## B1 InSe
PBE results
incompressibility: 50 GPa
experimental value: bulk modulus 51.2 GPa (rock-salt, high-pressure phase, equation of state extrapolated to zero pressure, powder XRD)

## B2 FeRh [#221], (110) face, 10.6 Å thick film
PBE results
work function: 4.8 eV

## Ga4TeSe3 [P2/m], sheet, 2 layers
PBE+D3(BJ) results
cleavage energy: 0.3 J m-2

## AlInO₈Sc₂Zn₂ [#8]
SevenNet-l3i5 (machine-learned potential) results
maximum phonon frequency at Γ (simulation cell): 702.2 1/cm

## FePtNi2 [Pmmm], (110) surface, 4.2 Å film
LDA results
magnetic moment: 1.1 μ_B/atom

## Fe₄Ni [#12], (100) face, 17.2 Å thick film
PBEsol results
calculated energy gap: 0.0 eV

## Au₂MgPbSn₂ [#160], Ge dopant on a Sn site (Ge_{Sn}) (3-fold site), dopant: Ge, 25%
LDA results
N(E) within ~0.4 eV of EF: 0.391 states/eV per atom

## hexagonal B₂Re, C dopant on a B site (C_{B}), substitution level 1/16
LAK results
N(E) within ~0.4 eV of EF: 0.173 states/eV per atom

## marshite (CuI), (110) face, 8.4 Å thick film
PBEsol results
surface energy γ: 0.2 J m-2

## AlIn₄Sb₅ [#8]
r2SCAN results
V/N: 34 Å^3/atom

## beta-Si3N4 [P63/m], (0001) surface, 7.3 Å film
SCAN results
remark: doubtful: it includes the strain energy of another functional's geometry
surface energy γ: 3.0 J m-2
experimental value: Si3N4 (phase not stated): mean surface energy 1.8 J/m² (powder, clean, not oxidised)

## 1T-Se₂Sn [#164], two-dimensional crystal, 1L
PBE+rVV10L results
calculated energy gap: 0.8 eV
experimental value: bulk Se2Sn (P-3m1): band gap 1.23 eV (piezoreflectance and absorption)

## Mg₂N₄SiSn [#82]
PBE+D3 results
effective mass of electrons: 0.25 m0

## InAlSb2 [R3m], neutral Al vacancy, 28-atom cell
r2SCAN results
mean outward relaxation of the nearest neighbours around the defect: -0.210 Å
maximum host-atom displacement: 0.566 Å

## AsPbSbSi [#160], two-dimensional crystal, 1L
HSE06@PBE results
calculated energy gap: 1.0 eV

## TaSiC2 [R3m]
PBE results
ΔHf: 0.1 eV per atom